Simulation summary

Task: estimate the HSE06+D3 result for Sr-122 (SrFe2As2) in I4/mmm, tetragonal.
Answer: calculated VBM–CBM gap 0.2 eV

Task: estimate the r2SCAN result for ytterbium dialuminide (YbAl2) in Fd-3m, cubic.
Answer: V/N 20 Å^3/atom

Task: estimate the vdW-DF-cx result for Ce3Ga3Ge2O10S3 in P-62c, hexagonal.
Answer: m_spin(Ce) 0.91 μB

In the lab, KI (Fm-3m) shows a bulk modulus of 11.7 GPa (NaCl structure, 298 K, adiabatic).
Q: What does PBE+D3 give for B1 potassium iodide?
A: The bulk modulus K is 13 GPa.

Q: What does HSE06 give for stannite-type copper cobalt tin sulfide (remark: without LO-TO splitting)?
A: The top zone-centre optical mode is 354 cm-1.

Q: What does HSE06+D3 give for calcite calcium carbonate in R-3c, rhombohedral?
A: The calculated VBM–CBM gap is 7.2 eV.

Task: estimate the PBEsol result for Tl2Te in C2/c.
Answer: calculated smallest direct band-gap energy Eg,dir 0.41 eV

Task: estimate the BLYP result for BaZnF4 in Cmc21.
Answer: stiffness matrix element C33 69.7 GPa, stiffness matrix element C44 14.5 GPa and stiffness matrix element C66 24.2 GPa

Q: What does PBE give for rubidium hexaiodotellurate (Rb2TeI6) in Fm-3m, cubic?
A: The unit-cell parameter a is 11.932 Å.

Experiment gives Mg2Pb (Fm-3m) a Debye temperature of 275 K (from elastic constants, from measured elastic constants).
Task: estimate the r²SCAN+rVV10 result for antifluorite magnesium plumbide.
Answer: longitudinal sound velocity 4.04 km/s, shear sound velocity 2.49 km/s and ΘD 275 K

In experiments on MgS (Fm-3m), the zone-centre TO phonon is 237 cm⁻¹ (NaCl type).
Q: What does PBE0 give for rock-salt magnesium sulfide?
A: The zone-center TO phonon frequency is 233 cm-1.

When PbSe (Fm-3m) is measured, the C44 is 16 GPa (cubic).
Task: estimate the r2SCAN result for rock-salt lead selenide in Fm-3m, cubic.
Answer: stiffness matrix element C33 128 GPa, stiffness matrix element C44 18.3 GPa and stiffness matrix element C66 18.3 GPa

Experimentally, B6P (R-3m) has a formation enthalpy of -129.7 kJ/mol (298 K, from white phosphorus; uncertainty up to 25 kcal/mol; assumed Debye temperature used, vapour equilibrium).
Q: What does BEEF-vdW give for B6P in R-3m?
A: The ΔHf is -0.3 eV per atom.

Q: What does RPBE give for Ba2YGaTe5 in Cmc21?
A: The ΔHf is -1.3 eV per atom.

Q: What does B3LYP give for Cs2In2(Te4O10)(TeO3)2 in P-1?
A: The calculated smallest direct band-gap energy Eg,dir is 4.77 eV.

As measured, Bi2Se3 (R-3m) has a = 4.143, c = 28.636 Å (rhombohedral alpha, hexagonal setting).
Task: estimate the HSE06+D3 result for rhombohedral bismuth selenide.
Answer: unit-cell parameter a 4.091 Å and lattice parameter c 28.201 Å